Simulation summary

[DFT-HSE06] Hf4Fe4Ir2Rh2AlIn3 (space group Fmm2): V/N = 15.5 A^3/atom
[DFT-PBEsol] lead orthogermanate (space group #70): V/N = 16.1 A^3/atom
[PET-OMAD-S (machine-learned potential)] lanthanum tantalate (space group #88): V/N = 14.2 A^3/atom [experiment: LaTaO4 (Cmc21): volume 13.61 Å³/atom (diffraction)]
[DFT (LDA)] RuRh4 (space group #12): V/N = 13.3 A^3/atom
[rMS-RPBEl] Pd3Tl2SeS (space group #160): V/N = 20.8 A^3/atom
[DFT-PBEsol] Cs2CuBrCl6 (space group #139): V/N = 29.1 A^3/atom
[DFT-r2SCAN] potassium dichloroiodate (space group #194): V/N = 41.6 A^3/atom [experiment: KICl2 (P21/c): volume 33.47 Å³/atom (diffraction)]
[DFT-HSE06] MgCd3Te3Se (space group #160): V/N = 33.1 A^3/atom
[MACE-MPA-0 (machine-learned potential)] CaNbO3 (space group #166): V/N = 13.2 A^3/atom
[DFT-r2SCAN] K4BeP2 (space group #166): V/N = 32.2 A^3/atom [experiment: volume 32.36 Å³/atom (diffraction)]
[PET-OMAD-S (machine-learned potential)] TiWAs2 (space group #26): V/N = 16.3 A^3/atom
[HISS] SrPb2Te3 (space group #12): V/N = 35.5 A^3/atom
[DFT-PBEsol] Nb2Cu (space group #140): V/N = 15.7 A^3/atom
[DFT-PBEsol] ZrTi3MoC4 (space group #8): V/N = 11.6 A^3/atom
[DFT-r2SCAN] Rh5Pt4 (space group #139): V/N = 14.4 A^3/atom
[DFT-PBEsol] In2Ga3PSb4 (space group R3m): V/N = 29.2 A^3/atom
[r²SCAN+rVV10] La2CoAg (space group #11): V/N = 24.8 A^3/atom
[DFT-r2SCAN] PdCu3 (space group #194): V/N = 12.4 A^3/atom [experiment: PdCu3 (P4/mmm): volume 12.50 Å³/atom (diffraction)]
[DFT-PBEsol] Sr2Ni2SnGe3 (space group #8): V/N = 20.4 A^3/atom
[DFT-PBEsol] CaLa2P (space group #166): V/N = 35.2 A^3/atom
[PET-MAD-S 1.6+D3(BJ) (machine-learned potential)] CsK2At3 (space group #164): V/N = 52.5 A^3/atom
[DFT-PBEsol] MoRh5Ga4 (space group P4/mmm): V/N = 13.6 A^3/atom
[r²SCAN+rVV10] WSnS4 (space group #8): V/N = 20.9 A^3/atom
[PET-OMAD-S (machine-learned potential)] ordered MgTe0.25S0.75 (space group #8): V/N = 24.9 A^3/atom